How well do first-principles methods describe C7H13N3 (P-1)?

Volume. Calculations give 7.54 Å³/atom with r2SCAN+rVV10. In the lab it is 8.21 Å³/atom (213 K, diffraction).